Calculated properties

Formula & Symmetry & Case & experimental value & Theory & Remark & ω_max(Γ) [cm-1] \\
\hline
V2CrN3 & #71 & - & - & SevenNet-l3i5 (machine-learned potential) & without LO-TO splitting & 501 \\
LiCNS & #186 & - & - & PBEsol & without LO-TO splitting & 2219 \\
MgZnO2 & #166 & -4.5% isotropic strain within the (0001) plane & - & PBEsol+U & without LO-TO splitting & 580 \\
InAl5 & #12 & - & - & PBEsol & without LO-TO splitting & 290 \\
Ge2TiSnO6 & #160 & - & - & MACE-MPA-0 (machine-learned potential) & without LO-TO splitting & 677 \\
LiPtCd2 & #225 & - & - & PBE & without LO-TO splitting & 294 \\
InGaAsSb & #25 & - & - & PET-OMAD-S (machine-learned potential) & without LO-TO splitting & 219 \\
SnC7 & #215 & - & - & PET-OMAD-S (machine-learned potential) & without LO-TO splitting & 1132 \\
MnFe2 & P-3m1 & -4.5% biaxial strain in the (0001) plane & - & PBE & doubtful: the cell isn't fully relaxed; without LO-TO splitting & 288 \\
Pb2SnZr3O9 & #164 & - & - & SevenNet-0 (machine-learned potential) & without LO-TO splitting & 807 \\
HfSnO4 & #65 & under uniaxial strain of -1.5% in the [010] direction, other dimensions fixed & - & LDA & without LO-TO splitting & 802 \\
FeSi-type RuSi & P213 & +1.5% biaxial strain in the (001) plane, other dimensions held & - & PBEsol & without LO-TO splitting & 432 \\
TiNbRu4NiAl3 & Amm2 & - & - & PET-OMat-S (machine-learned potential) & without LO-TO splitting & 329 \\
Li2S & Fm-3m & on the lattice of Li2Se & unstrained Li2S (Fm-3m): highest zone-centre phonon = 373 cm⁻¹ (powder, Raman spectroscopy) & PBE & without LO-TO splitting & 306 \\
B2 YRh & #221 & - & - & LDA & without LO-TO splitting & 151 \\
Mg4SnN4 & #215 & - & - & PBE & doubtful; without LO-TO splitting & 557 \\